Compound & Space group & Method & Remark & ΔH$_f$ [eV per atom] & measured \\
\hline
intermetallic Cr$_2$MnFe & P4/mmm & DFT-LDA & doubtful: it includes the strain energy of another functional's geometry & 0.14 & - \\
bismuth scandium aluminum oxide (Bi$_2$ScAlO$_6$) & P4/mmm & MACE-MPA-0 (machine-learned potential) & - & -2.19 & - \\
CdHgSnS4 & I-4 & GGA-PBEsol & - & -0.38 & - \\
titanium tantalum aluminum carbide (Ti$_3$Ta$_3$Al$_2$C$_4$) & P-3m1 & r2SCAN meta-GGA & doubtful: it includes the strain energy of another functional's geometry & -0.85 & - \\
yttrium scandium indium nitride (Y$_3$Sc$_2$InN$_6$) & P3m1 & GGA-PBEsol & - & -1.57 & - \\
C$_2$N$_3$Ti$_4$V & R3m & DFT-LDA & - & -1.76 & - \\
GeS$_4$Sb$_2$ & R3m & r2SCAN+rVV10 & - & -0.27 & - \\
GeMoSi$_3$Ti$_3$ & Pm & PET-OMat-S (machine-learned potential) & - & -0.57 & - \\
CaINZn & R3m & GGA-PBE & - & -0.56 & - \\
tungsten arsenide (WAs) & P6$_3$mc & PET-OMat-S (machine-learned potential) & - & 0.40 & - \\
W2NbSi6 & C2/m & GGA-PBEsol & - & -0.44 & - \\
I$_2$MoP$_2$V & P-6m2 & LAK & doubtful: it includes the strain energy of another functional's geometry & -0.09 & - \\
CHf$_2$Ta & Imm2 & MACE-MPA-0 (machine-learned potential) & - & -0.15 & - \\
beta-gallium mononitride & - & MACE-MPA-0 (machine-learned potential) & - & -0.52 & GaN (P63mc): formation enthalpy -160 kJ/mol (298 K, thermochemical tables) \\
CNSi$_2$ & R-3m & r2SCAN meta-GGA & doubtful: it includes the strain energy of another functional's geometry & 0.33 & - \\
scandium tin carbide (Sc$_3$SnC) & Pm-3m & GGA-PBEsol & - & -0.86 & - \\
aluminum orthotantalate (AlTaO$_4$) & P-42$_1$m & GGA-PBE & doubtful: it includes the strain energy of another functional's geometry & -2.85 & - \\
palladium ruthenium nickel germanide (Pd$_2$RuNiGe$_2$) & P-6m2 & DFT-LDA & doubtful: it includes the strain energy of another functional's geometry & -0.25 & - \\
copper fluoride (Cu$_2$F$_3$) & R-3c & revPBE & doubtful: it includes the strain energy of another functional's geometry & -1.15 & - \\
intermetallic K$_4$PtPd & R-3m & r2SCAN meta-GGA & - & 0.03 & - \\
GeSi$_5$Sn$_2$ & Pmm2 & PET-OMAD-S (machine-learned potential) & - & 0.09 & - \\
Li$_3$PTe$_4$ & I-42m & GGA-PBE & - & -0.48 & - \\
CdHg$_6$Se$_2$Te$_5$ & R3m & GGA-PBE & - & -0.21 & - \\
BaFeRhGe9 & C2/c & GGA-PBE & - & -0.19 & - \\